| crystal | symmetry | case | method | result |
|---|---|---|---|---|
| Cu-Be compound Cu4Be | P4/mmm | - | DFT-r2SCAN | volume 10.7 Å³/atom |
| cubic BaSi2 | - | - | HSE06 with spin-orbit coupling | excess of the least direct gap over the band gap by HSE06 with spin-orbit coupling 0.00 eV; narrowing of HSE06's band gap by spin-orbit coupling 0.01 eV |
| AlGeTe | R-3m | - | r2SCAN+rVV10 | shear modulus 21 GPa; Young's modulus 51 GPa |
| ordered Hg0.5Cd0.25Zn0.25Se | I-4 | - | r2SCAN+rVV10 | shear modulus 16 GPa; Young's modulus 45 GPa |
| LiNi7Mo8O32 (lithium nickel molybdenum oxide) | P2 | - | DFT-r2SCAN | largest atomic moment 1.64 μB; magnetisation 0.00 T; lead of parallel spins over the best other order -4 meV per magnetic atom |
| U4Zr5C9 (uranium zirconium carbide) | I4/mmm | - | DFT-r2SCAN | volume 14.1 Å³/atom |
| Ba3PO2N2H | Pnma | carriers: holes | DFT-HSE06 | hole mass in HSE06, in the lightest direction 1.37 mₑ; hole mass in HSE06, in the heaviest direction 8.51 mₑ; assured density-of-states mass of the holes in HSE06 3.91 mₑ; complexity factor of the holes in HSE06 2.1; assured complexity factor of the holes in HSE06 2.1; least vertical distance from the holes' band to the next, near its edge, in HSE06 0.00 eV |
| Ba2(SO4)2·H2O | P31 | start: r²SCAN, carriers: electrons | G0W0@r2SCAN | electron mass by G0W0, in the lightest direction 0.54 mₑ; electron mass by G0W0, in the heaviest direction 0.55 mₑ; assured density-of-states mass of the electrons by G0W0 0.53 mₑ; complexity factor of the electrons by G0W0 1; assured complexity factor of the electrons by G0W0 1 |
| Mg2Al2Te2Se3 | P-3m1 | - | a hybrid's calculation of manganese's light (HSE06 ΔSCF on r2SCAN+U's structure, scaled to measurement) | energy of Mn²⁺'s emission 1.84 eV |
| LuWO5 (lutetium tungsten oxide) | C2/c | - | DFT-HSE06 | volume 19.4 Å³/atom |
| Nb2GeC MAX phase (10-10) surface | - | - | r2SCAN+rVV10 | work function 4.11 eV |
| PdPt3Sn4S4 (palladium platinum tin sulfide) | Pca21 | (010) surface plane, slab: large | the study of adsorption in HSE06 (starting from r2SCAN+rVV10's structures) | adsorption energy of CO by HSE06 -0.63 eV |
| Li2CdSe2 (lithium cadmium selenide) | P42/nmc | (102) surface plane | r2SCAN+rVV10 | ionization potential 4.94 eV |
| W-Ru-Pd compound WRuPd | R-3m | - | DFT-PBEsol | magnetic moment 0.00 μB/atom |
| CsSi21As3 | P-31m | - | DFT-r2SCAN | mean surface energy of the equilibrium shape 0.36 J/m²; share of the equilibrium shape on its main form of face 77 %; flatness of the equilibrium shape 6.24; elongation of the equilibrium shape 1; sphericity of the equilibrium shape 0.55; formation energy of a 5 nm particle 0.056 eV per atom |
| MgBe2Te3 (magnesium beryllium telluride) | Cmc21 | - | DFT-r2SCAN | magnetic moment 0.00 μB/atom |